Calculated properties

| compound | symmetry | case | method | remark | result | lab value |
|---|---|---|---|---|---|---|
| monoclinic Al4InScN6 | No. 8 | +1.5% biaxial strain parallel to (001) | PBE | - | first-shell N bond distance (max.) 2.229 angstrom; out-of-plane strain normal to (001) -1.207 % | - |
| tetragonal ordered Cd0.25Zn0.75O | No. 115 | - | MACE-MPA-0 (machine-learned potential) | - | heat of formation -1.45 eV per atom | - |
| rhombohedral InAlPBi | No. 160 | lattice parameters set to InAlPSb values | PBEsol | without LO-TO splitting | highest Γ-point phonon frequency 425 cm⁻¹ | - |
| anti-CdI2-type Ti2O | P-3m1 | -4.5% biaxial strain in the (0001) plane, other dimensions held | PBE | - | lowest optical-branch frequency at the BZ center (negative for an imaginary mode) 181.2 cm⁻¹ | - |
| trigonal W2CrTlO8 | No. 164 | - | r²SCAN | - | magnetization M 0.25 Bohr magnetons per atom | - |
| WC-type ZrTe | - | +1.5% biaxial strain parallel to (0001) | MACE-MPA-0 (machine-learned potential) | - | mean atomic volume 23.9 Å³/atom | unstrained ZrTe (P-6m2): volume 23.68 Å³/atom (diffraction) |
| cubic HfSrO3 | - | at p = 3 GPa | PBE0@PBE | - | computed minimum direct energy gap 6.562 eV | HfSrO3 (Pnma): band gap 6.1 eV (film, spectroscopic ellipsometry) |
| tetragonal ordered Hf0.5Ti0.5N | No. 123 | +2% biaxial strain parallel to (001) | revPBE | doubtful | strain energy per atom 14.20 meV/atom | - |
| 2H-SnS2 | P-3m1 | +0.5% biaxial strain in the (0001) plane | LDA | - | lowest optical-branch frequency at the BZ center (negative for an imaginary mode) 202.5 cm⁻¹ | - |
| tetragonal CuLiH2 | No. 122 | - | PBE | - | mean atomic volume 8.5 Å³/atom | - |
| tetragonal RuSrO3 | No. 140 | - | PBEsol | - | density of states within about 0.2 eV of the Fermi energy 0.506 states/eV per atom; near-E_F spin polarization -25.06 %; largest atomic spin magnetic moment 1.248 Bohr magnetons | RuSrO3 (Pnma): ordered moment 1.4 μB (for Ru, neutron powder diffraction) |
| orthorhombic AlIn2N3 | No. 44 | -1.2% axial strain in the [001] direction | SevenNet-l3i5+D3(BJ) (machine-learned potential) | - | lowest optical-branch frequency at the BZ center (negative for an imaginary mode) 108.1 cm⁻¹ | - |
| Li2ClBr | P3m1 | -1% biaxial strain in the (0001) plane | B3LYP | - | computed E_g 6.77 eV | - |
| tetragonal Ti7C3N4 | No. 107 | at p = 4.5 GPa | optB88-vdW | - | computed E_g 0.00 eV | - |
| cubic BiRuY | No. 216 | - | SevenNet-0 (machine-learned potential) | - | lowest optical-branch frequency at the BZ center (negative for an imaginary mode) 120.5 cm⁻¹ | - |
| rhombohedral Ni2CoFe2 | No. 166 | +0.75% biaxial strain parallel to (0001) | PBEsol | - | mean atomic volume 10.8 Å³/atom | - |
| hcp Tc | No. 194 | [1-100] axis strained by +2.4%, remaining dimensions unchanged | PBEsol | doubtful | strain energy per atom 11.71 meV/atom | - |
| ScGaSb2 | P3m1 | - | PET-OMAD-S (machine-learned potential) | - | mean atomic volume 31.4 Å³/atom | - |
| orthorhombic W4Ti3 | No. 69 | +1.6% axial strain in the [001] direction | PET-MAD-S 1.6 (machine-learned potential) | - | strain energy per atom 2.534 meV/atom; uniaxial stress σ (positive in tension) 3.073 GPa | - |
| Zr5Al2C3 | R-3m | +0.5% biaxial strain in the (0001) plane | PBEsol | - | lattice parameter a 3.318 angstrom; lattice constant c 51.27 angstrom; ρ 5.566 g/cm^3; mean NN distance 2.428 angstrom; shortest C nearest-neighbour distance 2.244 angstrom; first-shell C bond distance (max.) 2.372 angstrom | - |
| cubic perovskite TiSrO3 | - | at p = 2 GPa | LDA | doubtful | directionally averaged hole effective mass (harmonic mean) 1.116 m_0 | - |
| trigonal ordered In0.5Ga0.5N | No. 156 | -3% axial strain in the [11-20] direction | PBE+D3 | - | strain energy per atom 7.307 meV/atom; uniaxial stress σ (positive in tension) -5.573 GPa | - |
| monoclinic InYB2N4 | No. 8 | at p = 10 GPa | r2SCAN+rVV10 | without LO-TO splitting | highest Γ-point phonon frequency 1384 cm⁻¹ | - |
| monoclinic Al7Co | No. 10 | - | PBEsol | - | density of states within about 0.2 eV of the Fermi energy 0.470 states/eV per atom | - |
| ThCr2Si2-type Pd2LaAs2 | - | - | PBE | - | heat of formation -0.91 eV per atom | - |
| Al2ScInN4 | R3m | - | PET-OMAD-S (machine-learned potential) | - | bulk modulus B_0 220 GPa | - |
| hexagonal Zn2MgO3 | No. 186 | +2.4% axial strain in the [1-100] direction | PBE | - | computed minimum direct energy gap 1.522 eV | Zn2MgO3 (alloy, P63mc): band gap 3.99 eV (film, optical transmission) |
| CuPt-ordered InGaAs2 | R3m | +2.4% biaxial strain in the (0001) plane | PBEsol | - | mean atomic volume 26.3 Å³/atom | - |
| MgCd4Se2Te3 | I-4m2 | +1.5% uniaxial strain along [110] | mBJ | - | computed minimum direct energy gap 1.904 eV | - |
| monoclinic NaOH | - | +0.75% biaxial strain parallel to (010) | PBE | doubtful | directionally averaged hole effective mass (harmonic mean) 1.357 m_0 | - |
| stannite ZnCu2GeSe4 | No. 121 | at p = 4 GPa | PBEsol | - | mean atomic volume 20.4 Å³/atom | ZnCu2GeSe4 (I-42m) at ambient pressure: volume 21.73 Å³/atom (diffraction) |
| tetragonal Sn2Ni2CuAg3 | No. 115 | - | LDA | doubtful: it includes the strain energy of another functional's geometry | heat of formation 0.11 eV per atom | - |